titanium platinum silicide (TiPtSi2) (#123) by MACE-MPA-0 (machine-learned potential) (remark: without LO-TO splitting) -> top zone-centre optical mode 231 cm^-1
intermetallic RhCu3 (#65), biaxial ε∥ = -1.5%, (001) plane by PBE (remark: without LO-TO splitting) -> top zone-centre optical mode 258 cm^-1
Ba2InPO6 (#123) by PET-OMAD-S (machine-learned potential) (remark: without LO-TO splitting) -> top zone-centre optical mode 1033 cm^-1
Ga5PAs4 (#8) by GFN1-xTB (tight binding) (remark: without LO-TO splitting) -> top zone-centre optical mode 308 cm^-1
SrCdS2O8 (#38) by SevenNet-l3i5 (machine-learned potential) (remark: without LO-TO splitting) -> top zone-centre optical mode 1076 cm^-1
CuO (P42/mmc) by PET-OMAD-S (machine-learned potential) (remark: without LO-TO splitting) -> top zone-centre optical mode 528 cm^-1 [expt.: CuO (monoclinic tenorite, C2/c): highest zone-centre phonon 633.5 cm⁻¹ (powder, in situ Raman)]
indium gallium arsenide (InGa2As3) (#44) by r2SCAN (remark: without LO-TO splitting) -> top zone-centre optical mode 260 cm^-1
Co3IrSi8 (Cmmm) by SevenNet-l3i5 (machine-learned potential) (remark: without LO-TO splitting) -> top zone-centre optical mode 380 cm^-1
CaTi2GeO6 (Fm-3m) by SevenNet-l3i5 (machine-learned potential) (remark: without LO-TO splitting) -> top zone-centre optical mode 890 cm^-1
zinc-blende AlP (#216), biaxial ε∥ = +0.8%, (001) plane by PBE+D3(BJ) (remark: without LO-TO splitting) -> top zone-centre optical mode 444 cm^-1 [expt.: unstrained AlP (zincblende, F-43m): zone-centre TO phonon 439.4 cm⁻¹ (single crystal)]
Mg6TeS2Se3 (#5) by PET-OMAD-S (machine-learned potential) (remark: without LO-TO splitting) -> top zone-centre optical mode 324 cm^-1
VBGe2 (#156) by r2SCAN (remark: without LO-TO splitting) -> top zone-centre optical mode 515 cm^-1
Li6O2ClBr (#123), biaxial ε∥ = -1%, (001) plane by MACE-MPA-0 (machine-learned potential) (remark: without LO-TO splitting) -> top zone-centre optical mode 524 cm^-1
LiAg2Pb (Fm-3m), on the lattice of LiAg2Sn by PBE (remark: without LO-TO splitting) -> top zone-centre optical mode 270 cm^-1
CuPt-ordered InGaSb2 (R3m) by LDA (remark: without LO-TO splitting) -> top zone-centre optical mode 213 cm^-1
Ga2AlB2N5 (#44), biaxial ε∥ = -3.6%, (001) plane by rVV10 (remark: without LO-TO splitting) -> top zone-centre optical mode 1018 cm^-1
Cs2Ag2SiGeO6 (#5) by PBEsol (remark: without LO-TO splitting) -> top zone-centre optical mode 991 cm^-1
sodium germanide (NaGe3) (#221) by PBEsol (remark: without LO-TO splitting) -> top zone-centre optical mode 230 cm^-1
GeSi3 (#31), biaxial ε∥ = +3%, (010) plane by SevenNet-l3i5 (machine-learned potential) (remark: without LO-TO splitting) -> top zone-centre optical mode 422 cm^-1 [expt.: Si0.75Ge0.25 (diamond-type random alloy, Fd-3m): highest zone-centre phonon 502 cm⁻¹ (film, 300 K, Raman scattering)]
titanium carbide (TiC) (#225), lattice parameters set to HfC values by PBEsol (remark: without LO-TO splitting) -> top zone-centre optical mode 329 cm^-1
MoSTe (#160), biaxial ε∥ = +2.4%, (0001) plane by r2SCAN+rVV10 (remark: without LO-TO splitting) -> top zone-centre optical mode 403 cm^-1
3C-SiC, -1.5% [001] uniaxial strain, lateral dimensions fixed by non-SCC DFTB (tight binding) (remark: without LO-TO splitting) -> top zone-centre optical mode 807 cm^-1 [expt.: unstrained SiC (3C (zinc blende), F-43m): highest zone-centre phonon 797.5 cm⁻¹ (292 K, FTIR reflectance)]
beta-Sn (#141), biaxial ε∥ = -2%, (001) plane by PW91 (remark: without LO-TO splitting) -> top zone-centre optical mode 142 cm^-1 [expt.: unstrained Sn (β-Sn, I41/amd): highest zone-centre phonon 132.5 cm⁻¹ (Γ5 mode, neutron scattering)]
cadmium mercury sulfide (CdHgS2) (#115), under +6.75% shear between [110] and [001] by Stillinger-Weber (force field) (remark: without LO-TO splitting) -> top zone-centre optical mode 367 cm^-1
nickel silicide (NiSi) (#221), lattice parameters set to NiAl values by PBE (remark: without LO-TO splitting) -> top zone-centre optical mode 173 cm^-1 [expt.: NiSi (Pnma): highest zone-centre phonon 398 cm⁻¹ (film, Raman scattering at room temperature)]
hafnium scandium nitride (HfSc3N4) (#221) by PBE (remark: without LO-TO splitting) -> top zone-centre optical mode 534 cm^-1
BaSiN2 (#160) by PET-MAD-S 1.6+D3(BJ) (machine-learned potential) (remark: without LO-TO splitting) -> top zone-centre optical mode 1077 cm^-1
sodium copper sulfide (NaCuS) (#129), biaxial ε∥ = +2%, (001) plane by r2SCAN (remark: without LO-TO splitting) -> top zone-centre optical mode 266 cm^-1
CdMgSSe (#160) by MACE-MPA-0+D3(BJ) (machine-learned potential) (remark: without LO-TO splitting) -> top zone-centre optical mode 331 cm^-1
MgSc2GeO6 (#14) by r2SCAN (remark: without LO-TO splitting) -> top zone-centre optical mode 713 cm^-1
Mo2P3F3 (Cmmm) by PBE (remark: without LO-TO splitting) -> top zone-centre optical mode 510 cm^-1
HfNbCN (#123) by PET-OMAD-S (machine-learned potential) (remark: without LO-TO splitting) -> top zone-centre optical mode 594 cm^-1